Calculated properties

HgMgS₂(110) surface in P4/mmm, 10.9 Å slab | r²SCAN | calculated electronic band gap 0.00 eV
InSe₄Ta₄Te₄(001) surface in F4̄3m, 11.2 Å slab | GGA-PBEsol | calculated electronic band gap 0.00 eV
AlN₄Sc₂Y in C2/m | GGA-PBEsol | calculated electronic band gap 0.29 eV
cubic KNbO₃ | HSE06@PBE (remark: doubtful: the result may have an error that comes from the set-up or the analysis) | calculated electronic band gap 3.44 eV
Sb₂SnTe₄ in R3̄m, sheet, 1 ML | HSE | calculated electronic band gap 0.86 eV
K2S in Fm-3m, (111) surface, 12.5 Å film | HSE06@PBE | calculated electronic band gap 3.08 eV
Bi4Sb4Se5STe6 in Pm | PBE+D3(BJ) | calculated electronic band gap 0.28 eV
Li₂O₅SiZr in P4/nmm | revTPSS | calculated electronic band gap 4.93 eV
AlGa3N4 in Pm-3m | GGA-PBEsol | calculated electronic band gap 0.81 eV [lab value: AlGa3N4 (alloy, P63mc): band gap 3.95 eV (film, 106 nm, 300 K, spectroscopic ellipsometry)]
BaS(112̄0) surface in P6₃/mmc, 4.4 Å slab | HSE06@PBE | calculated electronic band gap 3.47 eV [lab value: bulk BaS (Fm-3m): band gap 4.0 eV]
GeSiTi(010) surface in Fdd2, 10.8 Å slab | rev-vdW-DF2 | calculated electronic band gap 0.00 eV
TiS3 in P21/m, sheet, 2 layers | HSEsol | calculated electronic band gap 1.08 eV [lab value: bulk TiS3 (P21/m): band gap 1.3 eV]
O₂Ti-II(100) surface in Pbcn, 4.5 Å slab | GGA-PBEsol | calculated electronic band gap 3.11 eV [lab value: O2Ti (Pbcn): optical gap 3.18 eV (nanostructure, roughly, taken as an indirect gap, at an unstated temperature, by EELS and diffuse reflectance, on a nanocrystalline powder)]
LiCuH2 in I-42d, (110) surface, 9.0 Å film | GLLB-SC | calculated electronic band gap 3.51 eV
SSn₂Te in Cm | HSE06@PBE (remark: doubtful: the step to a band edge, which was taken from another method's bands, may not hold here) | calculated electronic band gap 0.00 eV
Ga₃In₂P₅ in R3m | GGA-PBEsol | calculated electronic band gap 0.78 eV [lab value: Ga0.6In0.4P (alloy, F-43m): band gap 1.85 eV (approximate; 30-35 nm film made by In ion implantation of GaP(111) and annealing)]
MgNa₂Pb in P6₃/mmc | HSE | calculated electronic band gap 0.00 eV [lab value: band gap 0 eV (metallic, no gap)]
Ba3GaN3 in P63/m, (0001) surface, 5.7 Å film | GGA-PBEsol | calculated electronic band gap 0.80 eV
V2NbBC2 in P3m1 | RPBE | calculated electronic band gap 0.00 eV
AlInO₃ in R3c | HSE06@PBE | calculated electronic band gap 3.81 eV
Ga₂SSe in C2/m | HSE06@PBE | calculated electronic band gap 2.01 eV
KLaO₄Ti(100) surface in P4/nmm, 7.6 Å slab | HSE | calculated electronic band gap 4.39 eV [lab value: bulk KLaO4Ti (P4/nmm): band gap 4.09 eV (powder)]
SnSi5 in Imm2 | HSE06@PBE | calculated electronic band gap 0.86 eV
baddeleyite-type NOTa | PW91 | calculated electronic band gap 1.93 eV [lab value: band gap 2.29 eV]